Computed values

DFT-r2SCAN run on zinc beryllium oxide (ZnBeO2) (space group Pmc2_1) finished: atomic volume = 9.1 Å^3/atom
rev-vdW-DF2 run on orthorhombic SiS2 (space group Ibam) finished: atomic volume = 24.2 Å^3/atom [measured: volume = 24.65 Å³/atom (diffraction)]
r2SCAN+rVV10 run on lead selenide (PbSe3) (space group P2_1/m) finished: atomic volume = 29.5 Å^3/atom
DFT-r2SCAN run on Co-Pt compound Co8Pt3 (space group I4/mmm) finished: atomic volume = 12.2 Å^3/atom